{"compound": "Pb4Cd2Se5Te", "space_group": "P-3m1", "system": "+0.75% biaxial strain in the (0001) plane", "method": "DFT (r2SCAN)", "remark": "without LO-TO splitting", "highest zone-center phonon [cm⁻¹]": 153}
{"compound": "3R-NbS2", "space_group": "R3m", "system": "+0.5% biaxial strain in the (0001) plane", "experimental value": "unstrained NbS2 (3-layer polytype, R3m): highest zone-centre phonon = 450 cm⁻¹ (Raman spectroscopy)", "method": "r2SCAN+D3(BJ)", "remark": "without LO-TO splitting", "highest zone-center phonon [cm⁻¹]": 391}
{"compound": "RbAgSe (rubidium silver selenide)", "space_group": "P4/nmm, No. 129", "method": "PET-MAD-S 1.6 (machine-learned potential)", "remark": "without LO-TO splitting", "highest zone-center phonon [cm⁻¹]": 134}
{"compound": "B5As2P3", "space_group": "R3m, No. 160", "method": "DFT (PBEsol)", "remark": "without LO-TO splitting", "highest zone-center phonon [cm⁻¹]": 796}
{"compound": "AgZnAsO4", "space_group": "Cmcm, No. 63", "method": "DFT (PBEsol)", "remark": "without LO-TO splitting", "highest zone-center phonon [cm⁻¹]": 815}
{"compound": "SbAs3O4F4", "space_group": "P1, No. 1", "method": "r2SCAN+D3(BJ)", "remark": "without LO-TO splitting", "highest zone-center phonon [cm⁻¹]": 791}
{"compound": "PbSbO2I", "space_group": "I4mm, No. 107", "method": "DFT (PBEsol)", "remark": "without LO-TO splitting", "highest zone-center phonon [cm⁻¹]": 390}
{"compound": "BeHgS2 (beryllium mercury sulfide)", "space_group": "I-42d, No. 122", "method": "PET-MAD-S 1.6+D3(BJ) (machine-learned potential)", "remark": "without LO-TO splitting", "highest zone-center phonon [cm⁻¹]": 555}
{"compound": "InGeS3", "space_group": "P-31m", "method": "HSE06+D3(BJ)", "remark": "without LO-TO splitting", "highest zone-center phonon [cm⁻¹]": 408}
{"compound": "Au3N (trigold nitride)", "space_group": "Pm-3m, No. 221", "method": "DFT (LDA)", "remark": "without LO-TO splitting", "highest zone-center phonon [cm⁻¹]": 480}
{"compound": "ordered PbSi0.5Ge1.5", "space_group": "Imm2, No. 44", "method": "SevenNet-l3i5 (machine-learned potential)", "remark": "without LO-TO splitting", "highest zone-center phonon [cm⁻¹]": 341}
{"compound": "Ga2In3As4Sb", "space_group": "R3m, No. 160", "system": "at 3 GPa", "method": "PET-OMAD-S (machine-learned potential)", "remark": "without LO-TO splitting", "highest zone-center phonon [cm⁻¹]": 265}